| Compound | Symmetry | System | Functional | Remark | Result | lab value |
|---|---|---|---|---|---|---|
| Pt6CdAg3 | Pm | +2.25% biaxial strain in the (010) plane, other dimensions held | r2SCAN meta-GGA | - | lowest optical phonon at the zone centre (negative if imaginary) 29.51 cm⁻¹ | - |
| TiPdS2 | P-6m2 | - | DFT (PBEsol) | - | elastic Debye temperature 338.1 K | - |
| rhombohedral Zr$_{2}$WTi$_{3}$ | R-3m, rhombohedral | - | PET-OMat-S (machine-learned potential) | - | formation energy 0.08 eV per atom | - |
| triclinic ordered GaSe$_{1.75}$S$_{0.25}$ | P1, triclinic | - | PET-OMAD-S (machine-learned potential) | - | formation energy -0.41 eV per atom | - |
| trigonal HfAlSi | P3$_{2}$12, trigonal | - | r2SCAN meta-GGA | - | density 7.499 g/cm³; mean distance to the nearest neighbour 2.718 Å; lattice constant a 5.095 Å; lattice constant c 6.901 Å; mean distance from the Hf site to its 12 nearest neighbours 2.950 Å | - |
| cubic Li$_{2}$PdAl | F-43m, cubic | - | r2SCAN meta-GGA | - | computed band gap 0.00 eV | - |
| AgAlO2 | P63/mmc | - | r2SCAN meta-GGA | without LO-TO splitting | highest zone-center phonon frequency 807 cm⁻¹ | AgAlO2 (3-layer polytype, R-3m): highest zone-centre phonon 711 cm⁻¹ (powder, Raman) |
| orthorhombic ordered In$_{0.5}$Ga$_{0.5}$As | Pmc2$_{1}$, orthorhombic | - | r2SCAN meta-GGA | - | formation energy -0.40 eV per atom | - |
| orthorhombic ordered Sn$_{0.75}$Si$_{0.25}$O$_{2}$ | Cmmm, orthorhombic | - | DFT (PBEsol) | - | volume 11.0 Å³ per atom | - |
| orthorhombic ordered BaSe$_{0.25}$Te$_{0.75}$ | Pmmm, orthorhombic | biaxially strained by -2.4% in the (001) plane | r2SCAN meta-GGA | without LO-TO splitting | highest zone-center phonon frequency 127 cm⁻¹ | - |
| cubic MoMn$_{2}$Al | Fm-3m, cubic | (001) in-plane biaxial strain of -4.5%, no out-of-plane cell relaxation | PBEsol+DMFT | - | largest lasting moment of a d shell in the paramagnet 0.764 μB; largest instantaneous moment of a d shell 2.122 μB; mass enhancement of the quasiparticles 1.825 | - |
| monoclinic NbWVC$_{3}$ | Cm, monoclinic | - | PET-OMAD-S (machine-learned potential) | - | shear modulus (Hill average) 166.4 GPa; Young's modulus (Hill average) 420.3 GPa; Poisson's ratio (Hill average) 0.263; longitudinal speed of sound in a polycrystal 7.250 km/s; transverse speed of sound in a polycrystal 4.112 km/s; elastic Debye temperature 627.0 K | - |
| monoclinic Al$_{2}$S$_{2}$IBr | Cm, monoclinic | - | rev-vdW-DF2 | - | volume 28.4 Å³ per atom | - |
| tetragonal silver cadmium iodide | P-42m, tetragonal | - | DFT (PBEsol) | - | elastic Debye temperature 107.3 K | - |
| RbK3Zn2As2H2 | Pm | - | DFT (PBEsol) | - | lowest optical phonon at the zone centre (negative if imaginary) 47.88 cm⁻¹; mean electronic relative permittivity 5.974; long-wavelength refractive index (mean over directions) 2.444 | - |
| cubic FePd$_{7}$ | Fm-3m, cubic | - | MACE-MPA-0 (machine-learned potential) | - | volume 15.2 Å³ per atom | - |
| monoclinic Ge$_{2}$BiInTe$_{5}$ | Cm, monoclinic | - | MACE-MPA-0 (machine-learned potential) | - | volume 33.3 Å³ per atom | - |
| orthorhombic GaBiO$_{4}$ | Cmmm, orthorhombic | - | mTASK | - | mean electron effective mass 0.13 electron masses | - |
| Sc2InGaS6 | Pm | - | rVV10 | - | bulk modulus 29 GPa | - |
| Hf3CN | R3m | - | DFT (PBEsol) | - | Drude plasma energy (mean over directions) 3.129 eV; Drude plasma energy (in the basal plane) 3.271 eV; Drude plasma energy (along c) 2.825 eV; resistivity times mean free path, ρλ (mean over directions) 14.66 10⁻¹⁶ Ω m²; resistivity times mean free path, ρλ (in the basal plane) 13.57 10⁻¹⁶ Ω m²; resistivity times mean free path, ρλ (along c) 17.44 10⁻¹⁶ Ω m² | - |
| rhombohedral CaNi$_{2}$Al | R-3m, rhombohedral | constrained to the CaNi$_{2}$Ga lattice | WC | - | density of states within about 0.2 eV of the Fermi level 0.603 states/eV per atom; mean Fermi velocity 4.603 10⁵ m/s | - |
| tetragonal TiCu$_{2}$Si | P4/mmm, tetragonal | - | HSE06 hybrid DFT | doubtful: it relaxed to a cell whose proportions differ from the given one's by over 8% | bulk modulus 138 GPa | - |
| RbKLi2Se2 | P4mm | - | vdW-DF-C09 | - | formation energy -1.36 eV per atom | - |
| monoclinic MgAs$_{2}$ | P2$_{1}$/m, monoclinic | - | DFT (PBEsol) | - | density 4.955 g/cm³; mean distance to the nearest neighbour 2.667 Å; lattice constant a 4.121 Å; lattice constant b 3.589 Å; lattice constant c 7.959 Å; β of the conventional cell 97.45 ° | - |
| hexagonal Ti$_{4}$AlC$_{2}$Se | P-6m2, hexagonal | - | SevenNet-l3i5 (machine-learned potential) | - | elastic constant C44 72.17 GPa; Poisson's ratio (Hill average) 0.270; longitudinal speed of sound in a polycrystal 6.982 km/s; transverse speed of sound in a polycrystal 3.922 km/s; elastic Debye temperature 540.5 K | - |
| Hf3ZrMo2N6 | P-6m2 | - | MS-PBEl | - | density of states within about 0.4 eV of the Fermi level 0.502 states/eV per atom | - |
| rhombohedral Ca$_{2}$Ga$_{4}$SO$_{7}$ | R3m, rhombohedral | - | DSH | - | computed band gap 4.37 eV | - |
| monoclinic Ti$_{10}$CdIn | C2/m, monoclinic | - | HSE06 hybrid DFT | - | longitudinal speed of sound in a polycrystal 5.906 km/s; transverse speed of sound in a polycrystal 3.261 km/s; elastic Debye temperature 415.1 K | - |
| SiC | I212121 | -0.5% biaxial strain in the (001) plane | r2SCAN meta-GGA | - | lattice constant a 4.356 Å; lattice constant b 4.454 Å; lattice constant c 8.998 Å; density 3.051 g/cm³; mean distance to the nearest neighbour 1.797 Å; shortest distance from Si to its first shell of neighbours 1.919 Å | unstrained SiC (α, P63mc): density 3.2 g/cm³ (ceramic, sintered) |
| monoclinic SrZnP | C2/m, monoclinic | - | r2SCAN meta-GGA | - | lowest optical phonon at the zone centre (negative if imaginary) 98.62 cm⁻¹ | - |
| rhombohedral ZrMoTiTe$_{6}$ | R3, rhombohedral | - | rVV10 | - | formation energy -0.48 eV per atom | - |
| Cs2AgTlCl4F2 | I4/mmm | - | GAM | - | formation energy -1.57 eV per atom | - |